Computed values

[optB88-vdW] TiTlBr₆ (space group #148), in the TiInBr₆ lattice: density of electronic states g(E) within roughly 0.2 eV on either side of the Fermi level = 0.493 states/eV per atom
[DFT-r2SCAN] HfW2AlC2 (space group P63/mmc): density ρ = 12.83 g/cm3, mean NN distance = 2.266 Å, unit cell dimension a = 3.062 Å, lattice parameter c = 19.03 Å, average of the 6 shortest interatomic distances from the Hf site = 2.258 Å
[PBEsol+DMFT] Mn6ZnSn (space group P-6m2) (remark: not the ground state): max. long-lived d moment (PM state) = 1.840 μB, instantaneous d-shell moment (maximum over sites) = 2.599 μB
[EAM (force field)] Pt3Ni4 (space group R3) (remark: without LO-TO splitting): highest phonon wavenumber at q = 0 (without LO–TO splitting) = 255 1/cm
[vdW-DF3-opt1] LaPdAl₅ (space group #123): volume per atom = 19.5 Å³/atom
[EAM (force field)] MoNi₅ (space group #189): c44 = 36.05 GPa, Poisson's ratio (Hill) = 0.355, longitudinal wave velocity of the polycrystalline aggregate = 4.819 km/s, vt (polycrystal) = 2.287 km/s, θD from elastic constants = 338.2 K
[SevenNet-0 (machine-learned potential)] Mg5MnPt6 (space group Immm) (remark: not the ground state; without LO-TO splitting): highest phonon wavenumber at q = 0 (without LO–TO splitting) = 298 1/cm
[DFT-PBEsol] Mg3Zn3Se4Te2 (space group P3m1): compression modulus = 50 GPa
[DFT-HSE06] ordered GeS₀.₄Se₀.₄Te₀.₂ (space group #12): calculated direct band gap = 0.493 eV
[DFT-HSE06] hafnium pentatelluride (space group #63): calculated electronic band gap = 0.00 eV; vs experiment: band gap = 0.02 eV (single crystal, Arrhenius fit of resistance)
[DFT-HSE06] K₂PbCd₂Te₄ (space group #12), +2% uniaxial strain parallel to [100]: calculated electronic band gap = 1.69 eV
[PET-OMat-S (machine-learned potential)] TiIr₄Al₃ (space group #123) (remark: without LO-TO splitting): highest phonon wavenumber at q = 0 (without LO–TO splitting) = 403 1/cm
[PET-MAD-S 1.6 (machine-learned potential)] MgCd₄Zn₂Te₇ (space group #44), -1% uniaxial strain parallel to [100]: volume per atom = 32.8 Å³/atom
[PET-OMAD-S (machine-learned potential)] In₂Ga₄AsPSb₄ (space group #8): Voigt–Reuss–Hill shear modulus = 22.80 GPa, E_Hill = 59.21 GPa, Poisson's ratio (Hill) = 0.298, calculated Vickers hardness (empirical relation) = 3.443 GPa, longitudinal wave velocity of the polycrystalline aggregate = 3.818 km/s, vt (polycrystal) = 2.047 km/s
[DFT-HSE06] KGaSiS₄ (space group #82): effective mass of electrons = 1.64 m0
[DFT-r2SCAN] TlPbBr₃ (space group #62): volume per atom = 33.8 Å³/atom
[DFT-PBEsol] Pt5Ni7 (space group C222): volume per atom = 12.6 Å³/atom
[PET-OMAD-S (machine-learned potential)] ordered YGa₀.₅In₀.₅N₂ (space group #65) (remark: without LO-TO splitting): highest phonon wavenumber at q = 0 (without LO–TO splitting) = 618 1/cm
[HSE06+D3(BJ)] C₁₄H₁₀N₂ (space group #14): calculated direct band gap = 3.374 eV
[WC] HfPtCuIn (space group F-43m): density of electronic states g(E) within roughly 0.2 eV on either side of the Fermi level = 0.377 states/eV per atom, mean Fermi speed = 4.795 10⁵ m/s
[DFT-r2SCAN] CaCr₂O₅ (space group #11), in the SrCr₂O₅ lattice: highest spin moment of any atom = 1.633 μB
[DFT-r2SCAN] Cu₇Pb (space group #225): density of electronic states g(E) within roughly 0.2 eV on either side of the Fermi level = 0.281 states/eV per atom, Voigt–Reuss–Hill shear modulus = 36.28 GPa, E_Hill = 99.48 GPa, c11 = 151.9 GPa, c12 = 116.5 GPa, c44 = 58.37 GPa
[PET-OMat-S (machine-learned potential)] CaWMnP₂ (space group #119), +2% strain along [100], no Poisson relaxation: E(ε) − E(0) = 2.665 meV/atom, uniaxial stress (tension positive) = 2.321 GPa
[DFT-r2SCAN] ordered RhCoHgAl₀.₇₅Ga₀.₂₅ (space group #215): calculated electronic band gap = 0.00 eV
[TASK] Y₈Pd (space group #189), biaxial ε∥ = -2.4%, (0001) plane: density of electronic states g(E) within roughly 0.2 eV on either side of the Fermi level = 1.027 states/eV per atom
[DFT-r2SCAN] Ag2B2S3Se (space group C2), C2 order with 54% unlike pairs (remark: doubtful: a label or description may not fit the structure that was computed): calculated electronic band gap = 2.17 eV
[DFT-PBEsol] ScCN₂F (space group #63): calculated direct band gap = 1.815 eV
[SevenNet-l3i5 (machine-learned potential)] FePt (space group Pm-3m) (remark: not the ground state): volume per atom = 14.4 Å³/atom; vs experiment: FePt (P4/mmm): volume = 13.80 Å³/atom (diffraction)
[MACE-MPA-0 (machine-learned potential)] MoSb2 (space group Pnnm): volume per atom = 23.7 Å³/atom
[PET-OMat-S (machine-learned potential)] Ta4V6PbSi (space group P-3m1): lowest zone-center optical phonon frequency (negative if imaginary) = 73.03 1/cm
[GW (G₀W₀@HSE06)] ordered Mg₀.₅Zn₀.₅S₀.₇₅Se₀.₂₅ (space group #166): calculated direct band gap = 2.121 eV
[DFT-HSE06] Cs₂TiClBr₅ (space group #107) (remark: doubtful: it includes the strain energy of another functional's geometry): formation enthalpy = -1.77 eV/atom